{"formula": "barium indium antimonide BaIn2Sb", "sg": "P4mm", "xc": "BEEF-vdW", "average DOS within approximately ±0.4 eV of the Fermi level [states/eV per atom]": 0.300}
{"formula": "intermetallic CoAuAgSn2(11-20) surface", "sg": "P3m1", "case": "d_slab = 4.3 Å", "xc": "DFT-LDA", "average DOS within approximately ±0.2 eV of the Fermi level [states/eV per atom]": 0.706, "largest local spin magnetic moment μ_spin [Bohr magnetons]": 0.381}
{"formula": "Si4Sn3Ge", "sg": "P-43m", "case": "neutral H(i) center, 32-atom host supercell, chemical potentials taken from the elemental phases", "xc": "DFT-LDA", "remark": "doubtful: it includes the strain energy of another functional's geometry", "E_form [eV]": 0.85}
{"formula": "intermetallic Ba4Ag2Ga", "sg": "R-3m", "xc": "DFT (PBEsol)", "average DOS within approximately ±0.4 eV of the Fermi level [states/eV per atom]": 0.811}
{"formula": "In6PSb5", "sg": "C2", "case": "(100) surface, 13.6 Å film", "xc": "DFT (PBEsol)", "electron affinity χ [eV]": 4.12}
{"formula": "aluminum bismuth oxide AlBiO4", "sg": "Cmmm", "xc": "DFT (PBEsol)", "remark": "doubtful: the k-points may have missed a band edge, or a crossing of bands", "theoretical HOMO-LUMO gap [eV]": 0.037}
{"formula": "zirconium iron silicide Zr2Fe3Si", "sg": "P63/mmc", "case": "(10-10) surface, d_slab = 12.8 Å", "xc": "hybrid DFT (HSE06)", "total magnetic moment per atom [μB per atom]": 0.99}
{"formula": "calcium copper silicide CaCu2Si", "sg": "P63/mmc", "case": "Pt(Cu) center, 1-in-16 replacement", "xc": "AM05", "remark": "doubtful: it includes the strain energy of another functional's geometry", "energy of substitution [eV]": -1.10}
{"formula": "Ge3Sn5", "sg": "Fmm2", "xc": "DFT (PBEsol)", "ΔEf [eV per atom]": 0.04}
{"formula": "NaAg2TlSe2", "sg": "P-3m1", "case": "(11-20) surface, 4.5 Å film", "xc": "hybrid DFT (HSE06)", "theoretical band gap [eV]": 2.00}
{"formula": "Ti2Si3C5", "sg": "Imm2", "case": "neutral Si(Ti) center, supercell size: 50 atoms", "xc": "DFT (r2SCAN)", "avg. 1NN radial relaxation around the defect (+ outward, − inward) [angstrom]": -0.113, "maximum host-atom displacement [angstrom]": 0.153}
{"formula": "Hg2SeTe(100) surface", "sg": "Pmn21", "case": "d_slab = 13.4 Å", "xc": "hybrid DFT (HSE06)", "electron affinity χ [eV]": 4.46}
{"formula": "brookite (titania)", "case": "(010) surface, d_slab = 9.2 Å", "xc": "DFT (PBEsol)", "ionization potential (IP) [eV]": 7.92, "expt.": "TiO2 (anatase, I41/amd): ionisation energy = 7.3 eV (valence band maximum relative to vacuum)"}
{"formula": "intermetallic Ni12AgSn3", "sg": "P4/mmm", "case": "Co(Ni) center (site 1 of 5), dopant: Co, 8.33%", "xc": "DFT (PBEsol)", "unit cell dimension a [angstrom]": 3.677, "unit-cell parameter c [angstrom]": 14.60, "⟨d⟩ from the doped site to its 12 NNs [angstrom]": 2.570, "relative variation of the volume per atom [%]": 0.173}
{"formula": "strontium rhodium cobalt silicide SrRhCoSi2", "sg": "I-4m2", "case": "(100) surface, d_slab = 8.0 Å", "xc": "DFT (r2SCAN)", "average nearest-neighbor distance [angstrom]": 2.409, "film thickness (nucleus to nucleus) [angstrom]": 6.540, "minimum distance between any two atoms [angstrom]": 2.179}
{"formula": "strontium silver aluminum silicide SrAgAl2Si", "sg": "Imm2", "case": "(100) surface, d_slab = 4.2 Å", "xc": "PET-OMat-S (machine-learned potential)", "surface energy γ [J m-2]": 0.82}
{"formula": "MgPt3", "sg": "Pm-3m", "xc": "DFT (PBEsol)", "bulk elastic modulus [GPa]": 213}
{"formula": "Sr2ZnNBi(010) surface", "sg": "P21/m", "case": "d_slab = 4.2 Å", "xc": "DFT (PBEsol)", "ionization potential (IP) [eV]": 2.46}
{"formula": "intermetallic Mg4In3Ga(110) surface", "sg": "P4/mmm", "case": "d_slab = 11.3 Å", "xc": "DFT (r2SCAN)", "average nearest-neighbor distance [angstrom]": 3.041, "film thickness (nucleus to nucleus) [angstrom]": 9.576, "minimum distance between any two atoms [angstrom]": 2.875}
{"formula": "HgCd5S3Te3", "sg": "Cm", "xc": "DFT (r2SCAN)", "Te–neighbour distance averaged over the 4 closest atoms [angstrom]": 2.809}
{"formula": "Cr2Pd5Pt", "sg": "I4/mmm", "xc": "DFT-LDA", "remark": "not the ground state", "magnetocrystalline anisotropy constant K (K > 0 for an easy axis) [MJ/m³]": 2.921, "orbital magnetic moment μL of the most magnetic species [Bohr magnetons]": 0.038, "mixing enthalpy with respect to Pm-3m CrPt3 and Pm-3m CrPd3 [meV/atom]": -11.17, "isotropic Poisson ratio (VRH)": 0.312, "longitudinal wave velocity of the polycrystalline aggregate [km s⁻¹]": 5.409, "aggregate shear-wave velocity VS [km s⁻¹]": 2.825}
{"formula": "Mg2PN3", "sg": "Cmc21", "case": "As(N) center (next to 2 P), 1-in-18 replacement", "xc": "BEEF-vdW", "theoretical widest gap in the density of states around EF [eV]": 2.769, "theoretical HOMO-LUMO gap [eV]": 2.769, "expt.": "undoped Mg2PN3 (Cmc21): optical gap = 5.0 eV (at an unstated temperature, by diffuse reflectance spectroscopy)"}
{"formula": "monoclinic wolframite-type copper(II) tungstate(010) surface", "sg": "P2/c", "case": "d_slab = 16.6 Å", "xc": "DFT (PBEsol)", "remark": "not the ground state", "electron work function [eV]": 7.43}
{"formula": "Be3N2", "sg": "P63/mmc", "case": "(10-10) surface, 4.9 Å film", "xc": "hybrid DFT (HSE06)", "ionization potential (IP) [eV]": 5.78}